Calculated properties

ordered Mg$_{0.5}$Cd$_{0.5}$Se$_{0.75}$Te$_{0.25}$ (space group P3m1, #156)
functional: SevenNet-0 (machine-learned potential)
remark: without LO-TO splitting
ω$_{max}$(Γ): 283 1/cm

Ga$_{2}$BAs$_{3}$ (space group P3m1, #156), +1% isotropic strain within the (0001) plane
functional: MACE-MPA-0 (machine-learned potential)
remark: without LO-TO splitting
ω$_{max}$(Γ): 424 1/cm

2H-CrSe$_{2}$, +1% isotropic strain within the (0001) plane
functional: LDA
remark: without LO-TO splitting
ω$_{max}$(Γ): 411 1/cm

trigonal Se, +1.6% isotropic strain within the (10-10) plane
functional: PBE+D3(BJ)
remark: without LO-TO splitting
ω$_{max}$(Γ): 200 1/cm
experiment: unstrained Se (trigonal, P3121): highest zone-centre phonon 233 cm⁻¹ (vibrational spectroscopy)

lonsdaleite Si, +1.2% strain applied along the [1-100] axis
functional: PBEsol
remark: without LO-TO splitting
ω$_{max}$(Γ): 501 1/cm
experiment: unstrained Si (4-layer polytype, P63/mmc): highest zone-centre phonon 516 cm⁻¹ (powder, Raman at room temperature)

In$_{3}$BN$_{4}$ (space group Pm, #6)
functional: SevenNet-0 (machine-learned potential)
remark: without LO-TO splitting
ω$_{max}$(Γ): 873 1/cm

NbZrSi2O8 (space group I-4m2)
functional: MACE-MPA-0 (machine-learned potential)
remark: without LO-TO splitting
ω$_{max}$(Γ): 960 1/cm

TaCu (space group P4/nmm, #129)
functional: PBE
remark: without LO-TO splitting
ω$_{max}$(Γ): 194 1/cm

GaAlS$_{3}$ (space group Cm, #8)
functional: MACE-MPA-0 (machine-learned potential)
remark: without LO-TO splitting
ω$_{max}$(Γ): 439 1/cm

Ca$_{2}$In$_{2}$O$_{5}$ (space group Pmm2, #25)
functional: r2SCAN
remark: without LO-TO splitting
ω$_{max}$(Γ): 737 1/cm

MgGeSn$_{2}$O$_{6}$ (space group R3, #146)
functional: MACE-MPA-0 (machine-learned potential)
remark: without LO-TO splitting
ω$_{max}$(Γ): 598 1/cm

TiTaCu$_{2}$ (space group Fm-3m, #225)
functional: MACE-MPA-0 (machine-learned potential)
remark: without LO-TO splitting
ω$_{max}$(Γ): 203 1/cm